First-principles data

Q: What does r2SCAN meta-GGA give for Zr2CN [R-3m]?
A: The bulk modulus B is 247 GPa.

Q: What does r2SCAN meta-GGA give for the (011) surface of cementite (CFe3)?
A: The surface energy γ is 2.01 J m-2.

Task: estimate the r2SCAN meta-GGA result for the (100) surface of TiNiSb (titanium nickel antimonide) [F-43m].
Answer: WF 4.01 eV

Task: estimate the r2SCAN with independent particles and HSE06's gap, at 589 nm result for hexagonal Li2O2 [P63/mmc] (gap: HSE06, wavelength: 589, thickness: 500).
Answer: refractive index at 589 nm (for photon energies below the direct gap) 1.66 and double refraction at 589 nm (if that is longer than the direct-gap wavelength) 0.338

Task: estimate the r2SCAN with independent particles and HSE06's gap, at 589 nm result for Al2GeS [I-42d] (gap: HSE06, wavelength: 589, thickness: 500).
Answer: refractive index at 589 nm (for photon energies below the direct gap) 3.364 and double refraction at 589 nm (if that is longer than the direct-gap wavelength) 0.106

Q: What does r2SCAN+rVV10 give for CdInPSe [Pmn21] (temperature: 300)?
A: The maximum directional lattice thermal conductivity at room temperature from the Boltzmann transport equation with r2SCAN is 8.77 W m-1 K-1, the isotopically pure average lattice thermal conductivity at room temperature (r2SCAN, BTE) is 7.58 W m-1 K-1, the four-phonon scattering fraction for heat-carrying modes at room temperature from the Boltzmann transport equation with r2SCAN is 21.6 %, the phonon mean free path at which the normalized cumulative κL reaches 0.5 (BTE with r2SCAN, T = 300 K) is 170.5 nm, the r2SCAN-BTE κl ∥ a at room temperature is 8.77 W m-1 K-1 and the κph(300 K) parallel to b from the Peierls–Boltzmann equation at the r²SCAN level is 6.03 W m-1 K-1.

Task: estimate the r2SCAN+U result for ClCuH6NO6Se2 [P212121].
Answer: total magnetic moment per atom 0.00 μ_B/atom

Task: estimate the r2SCAN meta-GGA result for zircon-type AsO4Y.
Answer: rigidity modulus 59 GPa and Young's modulus (Y) 156 GPa

Task: estimate the PBEsol, with independent particles result for YCuIn2 intermetallic [I4/mmm] (gap: HSE06).
Answer: thickness for OD 3 at 193 nm 53 nm, index of refraction of the film at 193 nm 0.87 and extinction coefficient κ of the film at a wavelength of 193 nm 2.14

Task: estimate the r2SCAN meta-GGA result for the (211) surface of HgTe (mercury telluride) [F-43m].
Answer: surface energy γ 0.19 J m-2

Q: What does AMSET without the carriers' screening of phonons (r2SCAN's bands fitted to HSE06's, with spin-orbit coupling) give for CdMg2Se2Te [Cmc21]?
A: The μp at 900 K from AMSET is 1 cm²/Vs, the AMSET power factor S²σ at optimal hole doping at 900 K is 3.5 μW/(cm K²), the AMSET thermopower at 900 K for 10¹⁹ cm⁻³ hole doping is 527 uV/K, the maximum p-type thermoelectric figure of merit at 900 K (assumed κL) is 0.28, the second-best-axis μp at 900 K computed with AMSET is 1 cm²/Vs and the intrinsic hole–polar-phonon scattering rate at 900 K is 460.7 per ps.

Q: What does r2SCAN+U give for stoiberite (Cu5O10V2)?
A: The average volume per atom is 11.7 Å³/atom.
As measured, Cu5O10V2 (P21/c) has a volume of 11.50 Å³/atom (diffraction).